Simulation summary

| crystal | space group | case | experimental value | functional | cell volume per atom [Å³/atom] |
|---|---|---|---|---|---|
| InBN2 | P3m1 | - | - | LDA | 10.2 |
| TiVO4 | I-4m2 | (001) in-plane biaxial strain of -1.5% | - | LDA | 10.6 |
| Sn2CO6 | C2 | - | - | LDA | 11.8 |
| HfZrO4 | Cmmm | - | - | SevenNet-l3i5 (machine-learned potential) | 13.0 |
| ordered LiCl0.8Br0.2 | Immm | - | - | GGA-PBEsol | 16.9 |
| CoNiGeSi | Pmm2 | (010) in-plane biaxial strain of +1.2% | - | GGA-PBEsol | 11.9 |
| InAlN2 | R3m | at 6 GPa | - | GGA-PBEsol | 12.5 |
| MgZnO2 | P3m1 | at 5 GPa | - | r²SCAN | 11.4 |
| Fe3PtNi8 | Pmmm | - | - | GGA-PBEsol | 11.1 |
| Al2BiSe4 | P4/nnc | - | - | r²SCAN | 27.9 |
| Mg2Pb | Fm-3m | - | volume 26.62 Å³/atom (diffraction) | GGA-PBEsol | 26.5 |
| ordered MoS1.5Se0.5 | P2_1/m | (001) in-plane biaxial strain of +2.4% | - | rev-vdW-DF2 | 19.3 |
| TaCrC2 | P-6m2 | P = 5 GPa | - | CHGNet 0.3.0 (machine-learned potential) | 11.4 |
| PdCoSi2 | P2_1/m | - | - | PET-OMAD-S (machine-learned potential) | 12.9 |
| L12 MnNi3 | - | - | volume 11.60 Å³/atom (diffraction) | PET-OMat-S (machine-learned potential) | 11.2 |
| β-K2CO3 | - | uniaxial [010] strain of +1.5% | unstrained K2CO3 (P21/c): volume 15.66 Å³/atom (diffraction) | GGA-PBE | 16.6 |
| rhombohedral Sb | R-3m | -1.5% uniaxial strain along [1-100] | unstrained Sb (R-3m): volume 30.21 Å³/atom (299 K, diffraction) | GGA-PBE | 31.6 |
| HfTa3C2N2 | P3m1 | - | - | SevenNet-l3i5 (machine-learned potential) | 11.7 |
| ordered Sn0.0625Si0.4375Ge0.5 | Pm | (100) in-plane biaxial strain of -1% | - | PET-OMat-S (machine-learned potential) | 22.5 |
| ordered Ta0.5Nb0.5 | Cmmm | - | - | PET-OMat-S (machine-learned potential) | 18.3 |
| Nb2TiWO8 | Cm | at 9 GPa | - | PET-OMat-S (machine-learned potential) | 13.0 |
| ordered Sn0.3Si0.7 | R3m | uniaxial [11-20] strain of +1% | - | PET-OMAD-S (machine-learned potential) | 24.1 |
| SbI3 | P6_3 | uniaxial [11-20] strain of -1.2% | unstrained SbI3 (R-3): volume 42.20 Å³/atom (diffraction) | rev-vdW-DF2 | 40.8 |
| Sc3CoC4 | Immm | (001) in-plane biaxial strain of +1% | unstrained Sc3CoC4 (Immm): volume 11.11 Å³/atom (293 K, diffraction) | GGA-PBE | 11.3 |